Calculations on Cu9Sn2Rh (Immm, #71) with r2SCAN yield an average nearest-neighbor distance around Rh (CN = 12) of 2.608 Å.
With r2SCAN, we obtain for LaBiO2Se (P2_1/m, #11) ([001] axis strained uniaxially by +3%) (remark: without LO-TO splitting) a maximum zone-center phonon frequency (no LO-TO splitting) of 422 cm⁻¹.
With PET-OMat-S (machine-learned potential), we obtain for Zn6S3Se2Te (P31m, #157) a C44 of 22.57 GPa, a Voigt-Reuss-Hill Poisson ratio ν_VRH of 0.299, a speed of sound (longitudinal, polycrystalline) of 4.463 km s⁻¹, a transverse sound velocity vt of the polycrystalline aggregate of 2.391 km s⁻¹ and a Debye temperature from elastic constants of 280.2 K.
With LAK, we obtain for Cu4Al3GaGe4 (I4mm, #107) (remark: doubtful: it includes the strain energy of another functional's geometry) an E_f of 0.11 eV per atom.
Calculations on LaSc2O4I (P4/mmm, #123) with LDA (remark: doubtful: the cell isn't fully relaxed) yield a mean atomic volume of 16.2 Å^3/atom.
Calculations on LaNiSi (I41md) with PBEsol yield a mean atomic volume of 19.7 Å^3/atom.
With r²SCAN+D3(BJ), we obtain for KHI2 (I4/mcm, #140) a conduction-band effective mass of 0.75 m_e.
With r2SCAN, we obtain for rutile SnO2 a mean atomic volume of 12.1 Å^3/atom. Measurements on it find a volume of 11.91 Å³/atom (diffraction).
With PBEsol+SOC, we obtain for BaMnCoP2 (I-4m2, #119) an electronic density of states near the Fermi level (within about 0.4 eV) of 0.633 states/eV per atom.
With HSE06, we obtain for MnFeIr6Al4 (C2/m, #12) a calculated energy gap of 0.00 eV.
Calculations on Ni2AuSn2 (P3m1, #156) (at 3 gigapascals) with PBEsol yield an electronic density of states near the Fermi level (within about 0.2 eV) of 0.397 states/eV per atom.
With r²SCAN+SOC, we obtain for Nb6Pt3CuNi2 (C2/m, #12) (at 5 gigapascals) a mean atomic volume of 14.9 Å^3/atom.
With HSE06, we obtain for ZrMn2O6 (P-31m) (remark: not the ground state) a mean atomic volume of 10.3 Å^3/atom.
Calculations on CuAgZnSiS4 (I-4, #82) with rSCAN yield a calculated energy gap of 1.51 eV.
Calculations on Ti2Nb2Ru (R-3m) with SCAN yield a calculated energy gap of 0.00 eV.
With PET-OMat-S (machine-learned potential), we obtain for TiHfV2N4 (P3m1, #156) a mean atomic volume of 11.5 Å^3/atom.
Calculations on ZrV2B6 (P6/mmm, #191) (at the lattice parameters of NbV2B6) with PBEsol yield a phonon-limited basal-plane resistivity at 300 K of 8.410 μΩ cm, a phonon-limited resistivity along the c axis at 300 K of 6.825 μΩ cm, an electron-phonon coupling strength λ of 0.250 and a mean free path of electrons at 300 K of 13.05 nm.
With PBEsol, we obtain for CsIrS2 (R-3m, #166) a calculated energy gap of 0.00 eV.
Calculations on La4Pd3O8 (I4/mmm, #139) with HSE06 yield an electronic density of states near the Fermi level (within about 0.4 eV) of 0.133 states/eV per atom.
Calculations on ZrPdAuZn (F-43m, #216) with PBEsol yield an electronic density of states near the Fermi level (within about 0.2 eV) of 0.611 states/eV per atom, a mean Fermi speed of 5.049 10⁵ m/s, a G_VRH of 13.75 GPa, an E_Hill of 40.06 GPa, a free-carrier plasma energy averaged over all directions of 5.165 eV and a directionally averaged resistivity–mean free path product of 10.31 10⁻¹⁶ Ω m².
Calculations on IrRu (Pm-3m, #221) with PBEsol (remark: without LO-TO splitting) yield a maximum zone-center phonon frequency (no LO-TO splitting) of 170 cm⁻¹.
With PBEsol, we obtain for Sc6CoNi3Zn2 (I4mm) an E_f of -0.44 eV per atom.
With HISS, we obtain for WCoAl5 (P4/mmm, #123) a calculated energy gap of 0.00 eV.
Calculations on TaMoRu3Ir3 (P-6m2) with PBEsol yield an E_f of -0.36 eV per atom.